B6 Co1 Dy5 O18 (P-3, no. 147); r2SCAN; bulk modulus B 162 GPa
Ag16Al16GeSe23S8 (P2); r2SCANh; magnetic moment per atom 0.00 Bohr magnetons per atom
KZr2N2Se2 (R-3m), (01-12) surface; r2SCAN; specific surface energy 0.40 J/m^2
Ac3 H12 Pd4 (Im-3m, no. 229); r2SCAN; magnetic moment per atom 0.00 Bohr magnetons per atom
pyrite-type ruthenium oxide; r2SCAN; maximum on-site magnetic moment 0.57 μ_B; magnetization 0.00 T; Fermi-level spin polarization magnitude 0.00 %; energy of the lowest non-ferromagnetic order relative to the ferromagnetic state -6 meV per magnetic atom
In2S3 (R-3c); DD-r2SCANH with spin-orbit coupling; calculated bandgap 1.83 eV [experiment: In2S3 (β, I41/amd): band gap = 2.0 eV (direct)]
K1 Mn1 O8 W2 (P-1, no. 2); r2SCAN; V/N 12.9 Å³ per atom
(110) Ag16 Ge8 Mg7 Se32 Sn1 surface (P-4, no. 81); r2SCAN (remark: may be polar); specific surface energy 0.40 J/m^2
Ni2PtN (Cmcm), (010) surface, no spin; PBEsol; specific surface energy 1.21 J/m^2
B1 Ca2 Na1 O4 (Pmmn, no. 59); a learned potential, on a structure that the potential relaxed and DFT didn't; V_MLIP (MLIP-relaxed geometry, not DFT-relaxed) 12.60 Å³ per atom; formation energy from a machine-learning potential on its own relaxed structure without DFT relaxation -2.887 eV/atom; machine-learned force field energy above the hull of competing phases (MLFF-optimised geometry, not optimised by DFT) 94 meV/atom
Al2 C3 Ca1 Si1 (P6₃mc, no. 186); r2SCAN; electronic part of the relative permittivity at the r²SCAN level 7.77
Ac3 As1 S2 (I4/mmm, no. 139); r2SCAN; specific surface energy of the easiest face in its most favourable termination 0.57 J/m^2; electron work function for the energetically most favorable surface orientation and termination 1.64 eV
hcp gold (P6₃/mmc, no. 194); r2SCAN+rVV10; bulk modulus B 166 GPa [experiment: Au (fcc, Fm-3m): bulk modulus = 173.5 GPa (298 K)]
(001) ordered Rb₀.₅K₀.₅LiO surface (P4/nmm, no. 129); r2SCAN+rVV10; ionization energy (IE) calculated with a semilocal XC functional 1.34 eV; electron affinity at the semilocal level -1.65 eV
ordered Hg₀.₇₅Zn₀.₂₅S (I-42m, no. 121); r2SCAN; shallow-donor binding energy in the hydrogenic effective-mass approximation 1.8 meV; donor Bohr radius 199.7 angstrom; total (electronic + ionic) dielectric constant ε_0 for screening of a point charge 19.7
Al1 Au1 F8 (C2/m, no. 12); HSE06; calculated smallest valence-to-conduction band separation at the same k-point 3.61 eV
(112) digallium trisulfide surface (I-42d, no. 122); r2SCAN; specific surface energy 0.41 J/m^2
Ge2 Ir3 (P-3m1, no. 164); r2SCAN; formation energy -0.17 eV/atom
forsterite (Mg2SiO4) (Pnma); a hybrid's calculation of manganese's light (HSE06 ΔSCF on r2SCAN+U's structure, scaled to measurement); Mn²⁺ emission energy 1.95 eV
Ba1 O4 Sn3 (P-62c, no. 190); r2SCAN; bulk modulus B 40 GPa
Mg1 Nb3 Ru4 (I4/mmm, no. 139), neutral Nb vacancy (V(Nb)), niobium-rich environment; r2SCAN; E_f 1.82 eV
PdBi3 (Im-3); r2SCAN; bulk modulus B 65 GPa
HfZr4N (C2/c); PBEsol; shear modulus 55 GPa; E-modulus 143 GPa
(10-11) C14 HfAl₂ surface; r2SCAN; specific surface energy 1.86 J/m^2